Computed values

vdW-DF-cx run on ZrPd4Te5Se5 (space group P3m1, No. 156) finished: mean density of states in a window of roughly ±0.4 eV centred on EF = 0.453 states/eV per atom
LAK run on CdSnGe2O7 (space group C2) finished: directional harmonic mean hole mass ⟨1/mh*⟩⁻¹ = 2.394 mₑ
DFT-r2SCAN run on Ti2Ru4IrAl3 (space group P4mm, No. 99), -2.4% biaxial strain in the (001) plane (remark: doubtful: the k-mesh, or the interpolation on it, may be too coarse) finished: mean density of states in a window of roughly ±0.2 eV centred on EF = 0.406 states/eV per atom
MACE-MPA-0 (machine-learned potential) run on CaCu5-type LaCo5 (space group P6/mmm), +1% uniaxial strain along [1-100] finished: mean atomic volume = 14.6 A^3/atom; vs lab value: unstrained LaCo5 (P6/mmm): volume = 14.96 Å³/atom (diffraction)
r²SCAN+D3(BJ) run on Li3As (space group Fm-3m, No. 225) finished: bulk modulus B0 = 43 GPa
DFT-r2SCAN run on SbGa3Al2N6 (space group P3m1, No. 156) finished: mean atomic volume = 11.9 A^3/atom
DFT-PBEsol run on ZrVO4 (space group Pmc2_1, No. 26), spins ferromagnetic finished: mean atomic volume = 17.4 A^3/atom
DFT-PBE run on CdZnS2 (space group P3m1), +2% uniaxial strain along [11-20] finished: CBM effective mass = 0.14 mₑ